Calculated properties

At the LDA level, PdPtSi2 (space group Cc) shows a density of states within about 0.4 eV of the Fermi level of 0.257 states/eV per atom.
At the Tersoff (force field) level, 3C-SiC (space group F-43m) (+1.5% biaxial strain in the (001) plane) shows a volume of 10.5 Å³/atom. In experiments on unstrained SiC (F-43m), the volume is 10.35 Å³/atom (diffraction).
At the PBEsol level, La2MgO6Ti (space group P4/mmm) shows a volume of 11.8 Å³/atom. In the lab, La2MgO6Ti (P21/c) shows a volume of 12.10 Å³/atom (diffraction).
According to PET-OMat-S+D3(BJ) (machine-learned potential), Al2GaP3 (space group Cc) has an energy relative to the Imm2 order of -0.021 meV/atom.
At the PBE+U level, MnO4Rh2 (space group Fd-3m) shows a formation energy of -1.41 eV/atom.
At the HSE06@PBE level, arsenic trisulfide (space group P-1) (uniaxial [100] strain of -2.25%, laterally clamped) shows a calculated band gap of 2.39 eV. In the lab, unstrained As2S3 (amorphous) shows an optical gap of 2.28 eV (300 K, photon energy where absorption coefficient is 100 cm-1, optical absorption).
According to r2SCAN, MoO9Re2 (space group P4/mmm) (same cell size and shape as W2MoO9) has a calculated band gap of 0.00 eV.
According to PBEsol, Br2Cl4K2Ti (space group Imm2) (remark: without LO-TO splitting) has a highest zone-center phonon of 347 cm-1.
According to rev-vdW-DF2, Mo3S8Sn (space group P-6m2) has a volume of 18.9 Å³/atom.
At the PBE level, fcc calcium (uniaxial [001] strain of -3%, laterally clamped) shows a density of states within about 0.2 eV of the Fermi level of 1.287 states/eV per atom, an energy relative to the unstrained cell of 2.776 meV/atom and a uniaxial stress, positive in tension of -0.645 GPa.
According to PBE, CaH8Mg3 (space group Immm) (pressurized to 1.5 GPa) has a calculated smallest direct gap of 3.383 eV.
At the PBEsol level, ordered Zr0.5Hf0.5O2 (space group P4/mmm) (pressurized to 15 GPa) shows a volume of 10.2 Å³/atom.
According to GW (G₀W₀@PBE), ordered Ge0.5Si0.5S2 (space group I-4) (uniaxial strain ∥ [001]: +1.5%) has a calculated smallest direct gap of 3.977 eV.
According to rSCAN, CdMn2O3 (space group C2/m) (ferromagnetic) (remark: doubtful: it includes the strain energy of another functional's geometry) has a formation energy of -1.67 eV/atom.
At the AM05 level, ordered Ga0.25In0.25Al0.5N (space group P4/mmm) shows an electron effective mass of 0.26 m_e.
At the LDA level, ordered Ge0.5Si0.5O2 (space group P6_3mc) shows an electron effective mass of 0.51 m_e.
At the PET-OMat-S (machine-learned potential) level, In2LaN3 (space group P-3m1) (same cell size and shape as LaSc2N3) shows an elastic constant C44 of 66.93 GPa.
According to PBE, In2AlP2Sb (space group Imm2) has a volume of 27.5 Å³/atom.
According to PBE, GeN4Si2 (space group R3m) (uniaxial strain ∥ [1-100]: -1.2%) has a calculated smallest direct gap of 2.567 eV.
At the HSE06 level, ordered SnS0.5Te0.5 (space group Cm) (uniaxial [100] strain of -3%, laterally clamped) shows a calculated band gap of 0.00 eV.
At the r2SCAN+rVV10 level, AlLi2Pd (space group F-43m) (remark: without LO-TO splitting) shows a highest zone-center phonon of 444 cm-1.
At the PBE+D3(BJ) level, Pt3S2Se4 (space group P3m1) (+1.5% biaxial strain in (0001), no Poisson relaxation) shows a mean distance to the nearest neighbour of 2.493 Å, a shortest distance from Se to its first shell of neighbours of 2.516 Å and a longest distance from Se to its first shell of neighbours of 2.527 Å.
According to PBEsol, ordered Zr0.25Hf0.75Si2 (space group Amm2) has a calculated band gap of 0.00 eV.
According to RPBE, Ni2SeS (space group P-6m2) (+5.4% shear strain between [1-100] and [0001]) has a mean Fermi velocity of 3.507 10⁵ m/s, an energy relative to the unstrained cell of -0.266 meV/atom and a shear stress of -0.099 GPa.
At the PBEsol level, InBNP (space group P3m1) (remark: without LO-TO splitting) shows a highest zone-center phonon of 928 cm-1.
At the PBEsol level, Al2NbRu3 (space group P-3m1) shows a density of states within about 0.2 eV of the Fermi level of 0.463 states/eV per atom.
At the PET-OMat-S (machine-learned potential) level, C6Ta5 (space group P6_3/mcm) shows a bulk modulus of 254 GPa.
According to MACE-MPA-0 (machine-learned potential), RbKAu2 (space group Fm-3m) (at 4 GPa) has a lowest optical phonon at the zone centre (negative if imaginary) of 43.79 cm⁻¹.
According to rSCAN, CCo3Fe3Ga2 (space group P4mm) has a calculated band gap of 0.00 eV.
At the PBE level, HIV (space group P6_3/mmc) (pressurized to 6 GPa) shows a change in volume of -11.91 %.
According to PBEsol, Au4LaO8Rb (space group I-4) (-3.6% biaxial strain in (001), no Poisson relaxation) has a mean distance to the nearest neighbour of 2.066 Å, a shortest distance from Au to its first shell of neighbours of 1.979 Å and a longest distance from Au to its first shell of neighbours of 1.992 Å.
According to PBE, Mg7Mn (space group Fm-3m) (remark: not the ground state) has a bulk modulus of 38 GPa.